GGA-PBE run on BaAg2SnS4 (I222) finished: volume = 26.1 Å³ per atom [measured: volume 24.78 Å³/atom (diffraction)]
r2SCAN+rVV10 run on CsCl-type YAg finished: volume = 23.5 Å³ per atom [measured: volume 23.70 Å³/atom (diffraction)]